When HgK$_2$SiSe$_4$ [No. 121] is calculated with HSE06, the volume is 28.1 Å³/atom. When rubidium chromium sulfide (RbCr$_5$S$_8$) [No. 12] is calculated with PBEsol+SOC, the largest spin moment on one atom is 2.914 μB and the largest orbital moment on one atom, in size is 0.022 μB. We ran PBEsol on iron silicide (Fe$_5$Si$_7$) [No. 107] (-2% (001) biaxial strain) and found that its strain normal to the (001) plane is 2.447 %. When ZrPb [Cmcm] is calculated with PET-OMat-S (machine-learned potential), the formation energy is -0.10 eV/atom. When scandium nickel silicide (ScNi$_2$Si$_3$) [No. 139] (under uniaxial strain of +3% in the [100] direction) is calculated with PET-MAD-S 1.6 (machine-learned potential), the energy relative to the unstrained cell is 6.925 meV/atom and the uniaxial stress, positive in tension is 5.261 GPa. When magnesium tantalum oxide (Mg$_2$Ta$_2$O$_7$) [No. 12] is calculated with PBEsol, the transverse speed of sound in a polycrystal is 2.257 km/s and the elastic Debye temperature is 318.0 K. When manganese carbide (Mn$_{23}$C$_6$) [No. 225] is calculated with GAM (remark: doubtful), the magnetic moment is 0.74 μB/atom. When barium bismuth oxide (Ba$_2$Bi$_2$O$_5$) [No. 14] (uniaxial ε_[010] = +1.5%, ε$_⊥$ = 0) is calculated with SevenNet-0+D3(BJ) (machine-learned potential), the energy relative to the unstrained cell is 1.475 meV/atom and the uniaxial stress, positive in tension is 1.654 GPa. We ran r²SCAN+rVV10 on ordered PbS$_{0.5}$Se$_{0.5}$ [No. 160] and found that its bulk modulus is 37 GPa. We ran PBEsol on GaAlNSb [P3m1] and found that its formation energy is 0.03 eV/atom. We ran MS-B86bl on the La-Ni-Mn-Pb compound La$_2$Ni$_3$MnPb$_4$ [No. 115] (remark: not the ground state) and found that its magnetic moment is 0.42 μB/atom. We ran r²SCAN+D3(BJ) on C$_6$H$_{22}$Cl$_4$N$_2$Sn [No. 2] and found that its lattice constant a is 6.569 Å, its lattice constant b is 7.237 Å, its lattice constant c is 8.162 Å, its density is 1.760 g/cm³ and its mean distance to the nearest neighbour is 1.231 Å. Experiment gives it a = 6.616, b = 7.37, c = 8.456 Å (single crystal, 297 K, single-crystal X-ray diffraction, on the paper's own axes). When GeSb$_4$Se$_7$ [No. 164] (uniaxial ε_[1$\bar{1}$00] = +1.5%, ε$_⊥$ = 0) is calculated with r²SCAN+rVV10, the mean distance to the nearest neighbour is 2.815 Å, the shortest distance from Se to its first shell of neighbours is 2.789 Å and the longest distance from Se to its first shell of neighbours is 3.008 Å. We ran r²SCAN on hafnium vanadium nitride (HfV$_2$N) [No. 129] and found that its density of states within about 0.2 eV of the Fermi level is 0.827 states/eV per atom. When barium magnesium copper arsenide (Ba$_3$Mg$_2$Cu$_2$As$_4$) [No. 164] is calculated with SevenNet-l3i5+D3(BJ) (machine-learned potential), the lowest optical phonon at the zone centre (negative if imaginary) is 43.56 cm⁻¹. We ran PBEsol on Ga3B2As4Sb [Cm] and found that its electron effective mass is 0.31 m_e.